Simulation summary

## trigonal GaAl2As3 in P3m1, No. 156, biaxially strained by -2.4% in the (0001) plane
GFN1-xTB (tight binding) results
remark: without LO-TO splitting
highest Γ-point phonon frequency: 359 cm^-1

## hexagonal TiV in P-6m2, No. 187
MACE-MPA-0 (machine-learned potential) results
remark: without LO-TO splitting
highest Γ-point phonon frequency: 107 cm^-1

## rhombohedral MgSeO in R3, No. 146
MACE-MPA-0 (machine-learned potential) results
remark: without LO-TO splitting
highest Γ-point phonon frequency: 486 cm^-1

## germanium disulfide, ultrathin sheet, +0.8% equibiaxial in-plane strain
PBE results
remark: without LO-TO splitting
highest Γ-point phonon frequency: 449 cm^-1

## BaBrI in F-43m
r²SCAN results
remark: without LO-TO splitting
highest Γ-point phonon frequency: 93 cm^-1

## orthorhombic Ga2AlAs3 in Imm2, No. 44, biaxially strained by +1% in the (001) plane
SevenNet-l3i5 (machine-learned potential) results
remark: without LO-TO splitting
highest Γ-point phonon frequency: 321 cm^-1

## rhombohedral GaBAs2 in R3m, No. 160, biaxially strained by +2% in the (10-10) plane
PBEsol results
remark: without LO-TO splitting
highest Γ-point phonon frequency: 611 cm^-1

## tetragonal WNi in P4/mmm, No. 123, biaxially strained by -2.4% in the (001) plane
PET-OMat-S (machine-learned potential) results
remark: without LO-TO splitting
highest Γ-point phonon frequency: 226 cm^-1

## monoclinic TiTaNb3Ru5 in Pm, No. 6
SevenNet-l3i5 (machine-learned potential) results
remark: without LO-TO splitting
highest Γ-point phonon frequency: 218 cm^-1

## marcasite-type ruthenium diantimonide, biaxially strained by -0.75% in the (100) plane
PBE results
remark: without LO-TO splitting
highest Γ-point phonon frequency: 237 cm^-1

## wurtzite InN in P63mc
PBE+D3(BJ) results
remark: without LO-TO splitting
highest Γ-point phonon frequency: 541 cm^-1
experimental value: InN (F-43m): highest zone-centre phonon 457 cm⁻¹ (film, Raman scattering)

## α-gallium nitride, biaxially strained by -3% in the (11-20) plane
PBE results
remark: without LO-TO splitting
highest Γ-point phonon frequency: 699 cm^-1
experimental value: unstrained GaN (P63mc): highest zone-centre phonon 692 cm⁻¹ (300 K, inelastic x-ray scattering)

## rocksalt rubidium chloride
PBE+D3(BJ) results
remark: without LO-TO splitting
highest Γ-point phonon frequency: 116 cm^-1
experimental value: RbCl (Fm-3m): highest zone-centre phonon 118 cm⁻¹ (film, far-infrared transmission)

## LaAgOSe in P3m1
PBEsol results
remark: without LO-TO splitting
highest Γ-point phonon frequency: 297 cm^-1

## 2H-SiGe, -1% [1-100] uniaxial strain
PW91 results
remark: without LO-TO splitting
highest Γ-point phonon frequency: 401 cm^-1
experimental value: Si0.5Ge0.5 (diamond-type random alloy, Fd-3m): highest zone-centre phonon 490 cm⁻¹ (film, 300 K, Raman scattering)

## B2 PdAl, +1% biaxial strain in (110), no Poisson relaxation
MACE-MPA-0 (machine-learned potential) results
remark: without LO-TO splitting
highest Γ-point phonon frequency: 201 cm^-1